Calculated properties

Ba3CaP2O in P4/mmm was studied in PBEsol, where its volume per atom equals 32.5 Å³/atom. PtPdSi2 in Pmn21 was studied in PBEsol, where its volume per atom equals 14.7 Å³/atom. Ba2HfTiO6 in Fm-3m was studied in PBE0, where its computed lowest direct band-gap energy E_dir equals 4.560 eV. Pd2GeSi in P21 was studied in PBE, where its formation energy per atom equals -0.34 eV atom⁻¹. Within SCAN, SnO2 in P42/nmc is found to have a hole eff. mass (directional harmonic avg.) of 1.058 m0. Within LDA, ZrMoN2 in R-3m (constrained to the ZrTiN2 lattice) is found to have a D(E) averaged from about 0.2 eV below to about 0.2 eV above EF of 0.497 states/eV per atom and an avg. Fermi velocity vF of 5.317 10⁵ m/s. Within PBE, SnSiGe2 in P3m1 (+1% biaxial strain in the (0001) plane) is found to have a lowest zone-centre optic mode frequency (negative when imaginary) of 50.88 1/cm. Within rev-vdW-DF2, VReS2Te2 in P-6m2 is found to have a volume per atom of 21.3 Å³/atom. Within optB88-vdW, SiO2 in P6222 (+3% biaxial strain in the (0001) plane) is found to have a computed lowest direct band-gap energy E_dir of 5.753 eV. As measured, unstrained SiO2 (P42/mnm) has an optical gap of 8.75 eV (single crystal, 290 K, optical absorption threshold). Within HSE03, Cd4PTe2Br in Pmm2 (ε_[100] = +1.6%, uniaxial) is found to have a computed energy band gap of 0.89 eV. Within r2SCAN, bcc elemental iron in Im-3m is found to have a net magnetization of 2.67 μB/atom. In experiments on it, the saturation moment per atom is 2.22 μB (bulk). In3AlP2As2 in Cm was studied in PBEsol, where its volume per atom equals 25.2 Å³/atom. Within SevenNet-0+D3(BJ) (machine-learned potential), AgLaO2 in R-3m is found to have a volume per atom of 15.6 Å³/atom. Within PW91, RuPd2NiGe2 in P-4m2 (biaxially strained by +1% in the (001) plane) is found to have a computed energy band gap of 0.00 eV. Within RPBE, rhombohedral BaTiO3 in R3m is found to have a hole eff. mass (directional harmonic avg.) of 1.620 m0. Within SevenNet-l3i5 (machine-learned potential), Sn2Pb3Si3 in P3m1 is found to have a lowest zone-centre optic mode frequency (negative when imaginary) of 19.34 1/cm. Within PBEsol, CdZn2S2Se in I-4m2 (ε_[100] = +1%, uniaxial) is found to have an E_strain of 0.418 meV atom⁻¹ and an axial stress under uniaxial loading (tensile positive) of 0.711 GPa. Within PBEsol, FeCoPd2 in Fm-3m is found to have a net magnetization of 1.39 μB/atom. NaFeNb2O6 in P4/mmm was studied in PBEsol, where its net magnetization equals 0.33 μB/atom. Ta2Si3C3Sn2 in R3m was studied in LDA, where its formation energy per atom equals 0.43 eV atom⁻¹. Within PBE, scandium orthotantalate (ScTaO4) in P-4m2 (1.5 GPa) is found to have a volume per atom of 10.6 Å³/atom. Cd4SSe2Te in P3m1 was studied in PET-OMAD-S (machine-learned potential), where its bulk modulus equals 49 GPa. Within PBEsol, TlInSeTe in Ima2 (remark: doubtful: the gap is so narrow that the bands may be inverted) is found to have a CBM effective mass of 0.40 m0. RuGe2 in Cmce (biaxially strained by -2% in the (001) plane) was studied in PET-MAD-S 1.6 (machine-learned potential), where its volume per atom equals 15.7 Å³/atom.